{"formula": "rock-salt NaH", "xc": "DFT-PBE", "ΔHf [eV/atom]": -0.19, "observed": "formation enthalpy = -56.28 kJ/mol (298 K)"}
{"formula": "Hf1 O6 Sn1 Sr2", "sg": "#87", "xc": "DFT (LDA)", "remark": "doubtful", "CBM effective mass [m_0]": 0.49}
{"formula": "Br3 Cs1 Sr1", "sg": "#8", "xc": "DFT-PBEsol", "average of the 2 shortest interatomic distances from the Br site [Å]": 2.962}
{"formula": "Mg3Cd5Te8", "sg": "Amm2", "case": "Amm2 order with 54% unlike pairs", "xc": "DFT (LDA)", "hole conductivity effective mass (directional harmonic mean) [m_0]": 0.241}
{"formula": "Ga1 In1 P1 Sb1", "sg": "#6", "case": "uniaxial [100] strain of -2.25%", "xc": "DFT-PBEsol", "largest Sb–ligand distance in the first coordination shell [Å]": 2.758}
{"formula": "Mg3ZnS4", "sg": "Pm-3m", "case": "-0.75% biaxial strain in the (001) plane", "xc": "RPBE", "remark": "without LO-TO splitting", "highest-frequency Γ mode without LO–TO splitting [cm⁻¹]": 300}
{"formula": "MnCoRh6", "sg": "P4/mmm", "case": "on the lattice of MnCoPt6", "xc": "LDA (VWN)", "net magnetic moment μ [Bohr magnetons per atom]": 0.76}
{"formula": "SnPtS2Se2", "sg": "P3m1", "case": "+3.38% shear strain between [11-20] and [0001]", "xc": "DFT (LDA)", "energy difference ΔE with respect to the unstrained lattice [meV/atom]": 1.240, "τ [GPa]": 0.574}
{"formula": "Na1 S4 Sb2 Tl1", "sg": "#12", "xc": "PBE+D3", "hole conductivity effective mass (directional harmonic mean) [m_0]": 0.294}
{"formula": "Fe2CoPt", "sg": "Amm2", "case": "+3% uniaxial strain along [001], other dimensions held", "xc": "MACE-MPA-0 (machine-learned potential)", "energy difference ΔE with respect to the unstrained lattice [meV/atom]": 9.085, "uniaxial stress (+ tensile, − compressive) [GPa]": 7.420}
{"formula": "hcp Pd", "case": "under biaxial strain of +1% in the (10-10) plane", "xc": "DFT-PBE", "volume [Å3/atom]": 15.5, "observed": "unstrained Pd (Fm-3m): volume = 14.71 Å³/atom (diffraction)"}
{"formula": "Al1 Ga1 In1 P3", "sg": "#8", "case": "uniaxial strain ∥ [010]: +1%, transverse dimensions constant", "xc": "DFT-PBEsol", "average nearest-neighbour interatomic distance [Å]": 2.390, "shortest In–X distance (X in the first shell) [Å]": 2.526, "largest In–ligand distance in the first coordination shell [Å]": 2.550}
{"formula": "BaSrIn4Bi4", "sg": "P-3m1", "xc": "DFT-r2SCAN", "calculated smallest direct gap [eV]": 0.585}
{"formula": "CdZnSi2O6", "sg": "C2/c", "xc": "DFT-PBEsol", "ΔHf [eV/atom]": -2.24}
{"formula": "MnFePtNi", "sg": "P4mm", "xc": "PET-OMat-S (machine-learned potential)", "bulk modulus B0 [GPa]": 179}
{"formula": "KSnO3", "sg": "P4mm", "case": "+3.6% shear strain between [100] and [001]", "xc": "DFT-r2SCAN", "near-Fermi-level density of states (DOS, window half-width ≈ 0.2 eV) [states/eV per atom]": 0.991, "energy difference ΔE with respect to the unstrained lattice [meV/atom]": 1.696, "τ [GPa]": 0.913}